Simulation summary

We ran Meep, on r2SCAN with the gap of HSE06 on rhombohedral Al<sub>4</sub>C<sub>3</sub> (gap: HSE06, wavelength: 193, period: 80, width: 30, height: 150) and found that its wire-grid ER (193 nm) is 52.9 dB and its wire-grid pass-axis transmission (193 nm) is 20 %.
When rhombohedral Sc<sub>2</sub>N (space group R-3m) is calculated with r2SCAN, the shear elastic modulus is 55 GPa and the modulus of elasticity is 142 GPa.
We ran HSEsol on orthorhombic CsErCdTe<sub>3</sub> (space group Cmcm) and found that its volume is 36.2 Å^3/atom. Experiment gives CsErCdTe3 (Cmcm) a volume of 36.59 Å³/atom (293 K, diffraction).
We ran Boltzmann equation in r2SCAN+U, with V's mass set to 99.4 on triclinic Ti<sub>2</sub>V<sub>2</sub>O<sub>7</sub> (space group P-1) (temperature: 300, mass of: V, mass: 99.4) and found that its r2SCAN+U BTE mode-averaged phonon linewidth normalized by frequency at 300 K with mass substitution on one element is 1.70 %, its coherence fraction κ<sub>C</sub>/κ<sub>L</sub> at 300 K (r2SCAN+U, BTE, one element's mass changed) is 6.00 %, its proportion of heat-carrying phonon scattering caused by 4-phonon interactions at 300 K (Peierls-Boltzmann equation, r2SCAN with a Hubbard U correction, one element assigned a different mass) is 3.0 % and its phonon MFP at 50% κ<sub>L</sub> accumulation at 300 K from the r2SCAN+U BTE with the atomic mass of one element modified is 67.7 nm.
When tetragonal CuMg<sub>2</sub>GaSe<sub>4</sub> (space group I-42m) is calculated with r2SCAN, the r2SCAN electronic dielectric constant is 6.14.
We ran r2SCAN on GaAlO3 (space group R32) and found that its largest eigenvalue of κ<sub>lat</sub> (r2SCAN, phonon BTE, T = 300 K) is 15.73 W/mK and its r2SCAN gain in phonon thermal conductivity at 300 K with all elements monoisotopic is 0.72 %.
When rhombohedral PtAu<sub>3</sub> (space group R-3m) is calculated with Eliashberg theory (on r2SCAN's linear response, with PBEsol's spin-orbit correction), the γ (r2SCAN, with SOC correction if any) is 4.48 mJ/(mol K²), the T<sub>c</sub> (anisotropic Eliashberg, r2SCAN, any SOC correction included) is 0.0 K, the λ<sub>e</sub>-ph is 0.22, the superconducting critical temperature T<sub>c</sub> (isotropic Migdal–Eliashberg, r2SCAN, with any spin–orbit coupling correction) is 0.0 K, the λ⟨ω²⟩ (r2SCAN, with any SOC correction) is 27 meV² and the Allen–Dynes logarithmic average frequency is 9.5 meV.
We ran HSE06 on monoclinic AlNbO<sub>4</sub> and found that its calculated smallest valence-to-conduction band separation at the same k-point is 5.37 eV.
When Ag2GeS3 (space group Cmc21) is calculated with r2SCAN+rVV10, the shear elastic modulus is 13 GPa and the modulus of elasticity is 36 GPa.
We ran r2SCAN on rhombohedral Ti<sub>5</sub>Sn<sub>2</sub> (space group R-3m) and found that its ρ<sub>calc</sub> is 6.12 g/cc, its signed distance to the hull of all other phases (positive above) is 36 meV atom⁻¹, its cohesion energy is 4.60 eV per atom and its Fermi-level density of states is 0.51 per eV per atom.
When tetragonal AgCuZnSiTe<sub>4</sub> (space group I-4) is calculated with r2SCAN, the λ (r2SCAN, 0.1 holes/atom) is 0.27, the r2SCAN ω<sub>ln</sub> for hole doping of 0.1 per atom is 8.6 meV, the anisotropic T<sub>c</sub> at a doping of 0.1 holes per atom (r2SCAN) is 0.0 K and the superconducting T<sub>c</sub> at 0.1 holes/atom (r2SCAN) is 0.0 K.
When the (211) cubic CuAl surface (space group Pm-3m) is calculated with r2SCAN, the specific surface energy is 0.98 J m-2.